Computed values

A 2D sheet of InGa3Se4 (space group Cm) (2-layer slab) was studied in HSE06@PBE, where its computed E_g equals 1.9 eV.
Y2O3 (space group R-3c) was studied in HSE06@PBE, where its computed E_g equals 6.2 eV. Experiment gives Y2O3 (Ia-3) a band gap of 5.6 eV (approximate value).
Within DFT-PBEsol, the (010) face of GeSi4C (space group Imm2) (3.6 Å slab) is found to have a computed E_g of 0.2 eV.
The (010) face of In3P2Sb (space group Imm2) (19.3 Å slab) was studied in hybrid DFT (HSE06), where its computed E_g equals 1.0 eV.
Within PBE0, MgHg3SO3 (space group P3m1) (remark: doubtful: the k-mesh, or the interpolation on it, may be too coarse) is found to have a computed E_g of 0.8 eV.
A 2D sheet of HfZr3Se8 (space group P-3m1) (2-layer slab) was studied in PBE0@PBE, where its computed E_g equals 1.8 eV.
The (0001) face of A-type gadolinium(III) oxide (17.9 Å slab) was studied in DFT-PBE, where its computed E_g equals 3.0 eV. Experimentally, bulk Gd2O3 (bixbyite, Ia-3) has a band gap of 5.3 eV.
Cd2Hg3SeTe4 (space group Imm2) was studied in PBE+D3(BJ), where its computed E_g equals 0.0 eV.
cadmium(II) oxide (CdO) (space group P42/mnm) was studied in HSEsol, where its computed E_g equals 1.0 eV. In experiments on CdO (rocksalt, Fm-3m), the band gap is 0.84 eV (300 K, indirect).
Within DFT (LDA), a 2D sheet of MgSn3O4 is found to have a computed E_g of 2.5 eV.
Within DFT-PBEsol, the (10-10) face of wurtzite lithium bromide (7.2 Å slab) is found to have a computed E_g of 5.0 eV. As measured, bulk LiBr (Fm-3m) has a band gap of 7.6 eV.
ScGaAlInO6 (space group R3) was studied in SCAN, where its computed E_g equals 3.5 eV.
Within HSE06@PBE, the (001) face of CsSbO2 (space group C2/c) (7.1 Å slab) is found to have a computed E_g of 3.6 eV.
The (001) face of γ-lithium metaaluminate (7.9 Å slab) was studied in HSE06@PBE, where its computed E_g equals 5.4 eV.
A 2D sheet of 1T-tin(IV) selenide (3-layer slab) was studied in HSEsol, where its computed E_g equals 1.2 eV. When bulk SnSe2 (P-3m1) is measured, the band gap is 1.02 eV.
Sc2AlN3 (space group P-3m1) was studied in DFT (LDA), where its computed E_g equals 0.3 eV.